First-principles data

* Hf₆FeSb₂ in P6̄2m: GGA-PBE theoretical band gap Eg 0.0 eV
* CoNi₃ in I4/mmm: MEAM (force field) C44 126.1 GPa, VRH Poisson's ratio 0.294, aggregate compressional wave velocity VP 5.997 km/s, shear sound speed (polycrystalline) 3.240 km/s, θD from the mean sound velocity 484.3 K
* WS₂, nanosheet: HSE VBM depth below vacuum 6.1 eV
* Ga₂Al₃Sb₅ in R3m: GGA-PBE cell parameter a 4.406 Å, cell parameter along the c axis 53.85 Å
* NiAg2 in Fmmm: GGA-PBEsol cell parameter a 3.916 Å, lattice constant b 3.917 Å, cell parameter along the c axis 11.34 Å, mass per unit volume 10.48 g/cm³, average nearest-neighbor distance ⟨dNN⟩ 2.643 Å, average distance between Ag and its 12 nearest neighbours 2.766 Å
* Sr₂TiMnO₆ in P4/mmm: SevenNet-l3i5+D3(BJ) (machine-learned potential) (remark: not the ground state) GH 91.29 GPa, Hill-averaged Young's modulus 223.5 GPa, C11 270.1 GPa, C12 64.08 GPa, C13 76.14 GPa, C33 242.1 GPa
* alpha-NaVO3 in C2/c: GGA-PBE cell parameter a 10.82 Å, lattice constant b 9.772 Å, cell parameter along the c axis 5.977 Å, mass per unit volume 2.730 g/cm³, average nearest-neighbor distance ⟨dNN⟩ 1.830 Å, conventional-cell β 110.2 °; vs experiment: a = 10.543, b = 9.458, c = 5.876 Å (powder XRD, on the paper's own axes), density = 2.91 g/cm³ (α, monoclinic, single crystal, calculated from measured cell, X-ray density)
* Sb2Se2Te, neutral Sb vacancy (next to 3 Se and 3 Te) in a sheet, under +1.5% of biaxial strain in its plane, 35-atom cell: GGA-PBE vertical distance between the top and bottom atoms 6.932 Å, average outward relaxation of the first-neighbor shell around the defect 0.004 Å, largest displacement magnitude among host-lattice atoms 0.241 Å
* InGa5As6 in Pm, C substituting for As (site 2 of 6), 1 in 24: GGA-PBEsol cell parameter a 6.964 Å, lattice constant b 4.001 Å, cell parameter along the c axis 9.861 Å, average distance from the impurity site to the 4 nearest atoms 2.034 Å, relative change in volume per atom -2.596 %
* CoB, slab model of the (010) surface, around 11 Å in thickness: RPBE work function Φ 4.9 eV
* SnSi₃C₄ in P4̄3m, substitutional nitrogen impurity at the carbon site (N_C), on 1 of 16 sublattice sites: GGA-PBE substitution energy 0.0 eV
* (001)-oriented Ca₂InN surface in Cmcm, thickness t = 12.5 Å: PET-OMat-S (machine-learned potential) surface formation energy 0.5 J m-2